DFT results

We ran rev-vdW-DF2 on Pb$_{2}$Sr$_{2}$O$_{3}$S (Fmm2, No. 42) ((001)-plane biaxial strain: +1.6%) and found that its atomic volume is 21.4 Å³/atom.
When WAgKCl$_{6}$ (F$\bar{4}$3m, No. 216) is calculated with WC, the atomic volume is 23.4 Å³/atom.
When YSc4GaN6 (P4mm) is calculated with PET-MAD-S 1.6 (machine-learned potential), the atomic volume is 11.7 Å³/atom.
In experiments on ZrO2 (P21/c), the volume is 11.72 Å³/atom (diffraction). We ran rigid-ion Morse (force field) on anatase-type ZrO2 (I41/amd) and found that its atomic volume is 14.2 Å³/atom.
When Ni$_{3}$Pd (Cmmm, No. 65) (uniaxially strained by +0.5% along [001]) is calculated with MEAM (force field), the atomic volume is 12.2 Å³/atom.
We ran PBE+D3(BJ) on GaBNAs (P$\bar{6}$m2, No. 187) (under 1.5 GPa) and found that its atomic volume is 16.1 Å³/atom.
We ran PET-OMAD-S (machine-learned potential) on FeHfSe (F$\bar{4}$3m, No. 216) (uniaxially strained by +2.4% along [111]) and found that its atomic volume is 16.0 Å³/atom.
We ran GGA-PBEsol on SnPbCs$_{2}$Br$_{6}$ (Fm$\bar{3}$m, No. 225) and found that its atomic volume is 39.3 Å³/atom.